Simulation summary

| compound | space group | system | experimental value | functional | remark | result |
|---|---|---|---|---|---|---|
| Cr3Si-type Mo$_{3}$Pt | - | at 10 GPa | Mo3Pt (Pm-3n) at ambient pressure: volume 15.50 Å³/atom (diffraction) | AM05 | - | average volume per atom 14.7 A^3/atom |
| Zr$_{3}$Pd$_{4}$In$_{2}$ | P$\bar{3}$m1 | at 9 GPa | - | DFT-PBEsol | - | DOS within ~0.2 eV of E$_{F}$ 0.508 states/eV per atom |
| Rb$_{2}$NaNF$_{6}$ | Fm$\bar{3}$m | on the lattice of Cs2NaNF6 | - | CAM-B3LYP | - | calculated band-gap energy 7.12 eV |
| AgCuIn | I4/mmm | - | - | PET-MAD-S 1.6 (machine-learned potential) | without LO-TO splitting | highest-frequency Γ mode without LO–TO splitting 174 1/cm |